Calculated properties

Experiment gives BaB2HfO6 (R3c) a volume of 13.00 Å³/atom (295 K, diffraction). At the HSE06 hybrid DFT level, rhombohedral BaB2HfO6 (R-3) shows a volume per atom of 13.1 Å³/atom.
According to HISS, monoclinic In5PAs2Sb2 (C2/m) has a volume per atom of 24.3 Å³/atom.
At the DFT-LDA level, orthorhombic TiNb2Mn (Immm) shows a volume per atom of 15.1 Å³/atom.
When unstrained KTaO3 (Pm-3m) is measured, the volume is 12.69 Å³/atom (298 K, diffraction). At the SevenNet-l3i5 (machine-learned potential) level, cubic perovskite KTaO3 (-1.2% strain applied along the [001] axis) shows a volume per atom of 13.0 Å³/atom.